ZrInCN, (110) thin film, thickness: approx. 9 Å, indexing: ordered cell, substitution: Tl for outermost In / PBEsol / electronic density of states near the Fermi level (within about 0.2 eV): 0.374 states/eV per atom
pyrite-type Bi2Pt / PBEsol / average volume per atom: 25.3 Å³ per atom [experiment: volume = 25.08 Å³/atom (diffraction)]
(100)-oriented HfSiSe surface (P4/nmm, #129), 7.2 Å thin film / PBEsol / VBM depth below vacuum: 4.62 eV
Na3InO2 (Pmmm, #47), zinc-for-indium substitution, sublattice concentration 1/4 / PET-MAD-S 1.6 (machine-learned potential) / substitution energy: -0.75 eV
(100)-oriented SnCu2Ag surface (Ama2, #40), 6.7 Å thin film / PBE / surface formation energy: 0.76 J/m2
SnBaF4, neutral tin vacancy in a sheet, supercell size: 24 atoms / PBEsol / electron affinity χ: 4.12 eV
InGaSe2 (P3m1) / PET-OMat-S+D3(BJ) (machine-learned potential) / average volume per atom: 26.9 Å³ per atom
Sn4S7Se (Pm), P substituting for S (site 5 of 5), 14.3% P / PBE+D3 / theoretical widest band gap in the vicinity of the Fermi level: 0.275 eV / theoretical gap between the highest occupied and lowest unoccupied levels: 0.000 eV